Calculated properties

| Formula | Space group | Case | Theory | Remark | Result | measured |
|---|---|---|---|---|---|---|
| lead oxide PbO2 | Pnma, orthorhombic | - | SevenNet-0 (machine-learned potential) | without LO-TO splitting | maximum zone-center phonon frequency (no LO-TO splitting) 514 cm-1 | PbO2 (P42/mnm): highest zone-centre phonon = 653 cm⁻¹ (Raman) |
| BaSeO3 | P21/m, monoclinic | - | GGA-PBEsol | - | G_Hill 25.68 GPa; aggregate Young's modulus Y (VRH) 65.75 GPa; Poisson's ratio (Hill) 0.280; longitudinal wave speed cL in a polycrystal 4.038 km s⁻¹; vt (polycrystal) 2.232 km s⁻¹ | - |
| BaHgAsH | P4/nmm, tetragonal | - | GGA-PBEsol | - | softest optical mode frequency at q = 0 (negative if unstable) 41.44 cm-1 | - |
| ScLiS2 | R3m | - | r2SCAN meta-GGA | - | static relative permittivity 13.6 | - |
| scandium indium nitride Sc2InN3 | P-3m1, trigonal | - | r2SCAN meta-GGA | - | E_form -1.44 eV per atom | - |
| barium bismuth aluminum oxide BaBi2Al2O7 | R32, rhombohedral | - | GGA-PBEsol | without LO-TO splitting | maximum zone-center phonon frequency (no LO-TO splitting) 920 cm-1 | - |
| CsPbO6I | P312, trigonal | - | SevenNet-0 (machine-learned potential) | - | E_form -0.86 eV per atom | - |
| YAgSe2 | C2/m | +1% biaxial strain in the (010) plane | r2SCAN meta-GGA | - | static relative permittivity 13.7 | - |
| Ti3AlC | Pm-3m | - | LAK | - | volume 14.8 Å³ per atom | - |
| yttrium copper lithium carbide Y2CuLiC | P4/mmm, tetragonal | - | HSE06 hybrid DFT | - | volume 19.3 Å³ per atom | - |
| ordered Sn0.5Si0.5O2 | I-4, tetragonal | -1.2% strain applied along the [100] axis | DFT-LDA | - | elastic strain energy 0.173 meV per atom; applied uniaxial stress (σ > 0 for tension) -0.283 GPa | - |
| GaAl2BN4 | I-42m, tetragonal | biaxially strained by -1% in the (001) plane | r2SCAN meta-GGA | - | calculated lowest direct band-gap energy E_dir 3.729 eV | - |
| LiSiNO | Pmmn, orthorhombic | - | r2SCAN meta-GGA | - | softest optical mode frequency at q = 0 (negative if unstable) 235.7 cm-1; ε∞ (isotropic average) 3.840; polarization-averaged long-wavelength refractive index 1.960 | - |
| cesium rubidium silver antimonide Cs3Rb2AgSb2 | R-3m, rhombohedral | - | GW (G0W0 from PBEsol) | - | calculated lowest direct band-gap energy E_dir 1.917 eV | - |
| AlSbAs2 | Cm, monoclinic | - | r2SCAN meta-GGA | - | electronic density of states near the Fermi level (within about 0.2 eV) 0.194 states/eV per atom | - |
| intermetallic TiTaMo4 | Cmmm, orthorhombic | - | r²SCAN-L | - | electronic density of states near the Fermi level (within about 0.2 eV) 0.602 states/eV per atom | - |